Task: estimate the r²SCAN result for the (111) surface of SmNb2N4 (Cmcm).
Answer: work function 3.6 eV

Q: What does r2SCAN+rVV10 give for ThCr2Si2-type SrCo2P2 (I4/mmm)?
A: The theoretical density is 5.46 g cm⁻³, the signed distance to the hull of all other phases (positive above) is -73 meV/atom, the atomization energy per atom is 4.65 eV/atom and the DOS(E_F) is 0.48 per eV per atom.

Task: estimate the r²SCAN result for the (100) surface of ScAlF6 (Fm-3m, #225).
Answer: VBM depth below vacuum 10.3 eV

Task: estimate the r²SCAN result for interstitial Ne in Sc5As4Te (Immm).
Answer: Ne binding energy (one added atom) -3.81 eV, effective volume of one added neon atom 19.4 Å^3 and change in total magnetic moment of the cell on adding one Ne atom 0.00 Bohr magnetons

Task: estimate the r²SCAN result for lithium indium tungstate (LiInW2O8) (C2/c, #15).
Answer: modulus of elasticity in shear 52 GPa and Young's modulus of elasticity 133 GPa

Q: What does the study of a defect (r2SCAN, along one configuration coordinate) give for Mn_Si in Cu2ZnSiTe3S (Cm, #8)?
A: The defect emission linewidth (FWHM) at T = 300 K is 0.13 eV.

Q: What does r2SCAN+DMFT at 600 K with a fixed double counting, paramagnetic give for Mn3Fe2Ge3 (P63/mcm, #193) (double counting: fixed, kelvin: 600)?
A: The DMFT-calculated electronic gap of the paramagnet is 0.0 eV, the largest long-lived local moment of the paramagnet along a single axis from dynamical mean-field theory is 2.96 Bohr magnetons and the maximum root-mean-square z component of the instantaneous local moment in DMFT is 3.27 Bohr magnetons.

Q: What does r²SCAN give for Zr3Rh7Si4 (C2/m, #12)?
A: The formation energy is -1.1 eV/atom.

Q: What does r2SCAN+rVV10 give for YCoSn (Pnma, #62) (nonmagnetic calculation)?
A: The theoretical density is 7.44 g cm⁻³, the atomization energy per atom is 4.72 eV/atom and the DOS(E_F) is 0.622 per eV per atom.

Task: estimate the r²SCAN result for Mg3Ga (Pm-3m, #221).
Answer: magnetization M 0.0 μB per atom

Measurements on CaTiO3 (Pnma) find a volume of 11.18 Å³/atom (diffraction).
Task: estimate the HSE result for orthorhombic CaTiO3 (Pnma).
Answer: mean atomic volume 11 A^3/atom

Q: What does r2SCANh give for Bi3Ta12O32(AsO4) (Cm, #8)?
A: The formation energy is -2.8 eV/atom.